| Crystal | Symmetry | Functional | max. atomic moment [Bohr magnetons] | Saturation magnetic polarisation J_s [T] | abs((N_↑ − N_↓)/(N_↑ + N_↓)) at E_F [%] | E(lowest non-FM order) − E(FM) [meV per magnetic atom] | expt. |
|---|---|---|---|---|---|---|---|
| CuZnCr4Se8 | F-43m | DFT (r2SCAN) | 2.90 | 0.45 | 69 | 21 | Cu0.5Zn0.5Cr2Se4 (alloy, Fd-3m): ordered moment 2.49 μB (for Cr, low-temperature neutron diffraction) |
| Ti3SnN | Pm-3m | DFT (r2SCAN) | 0.58 | 0.45 | 30 | 14 | - |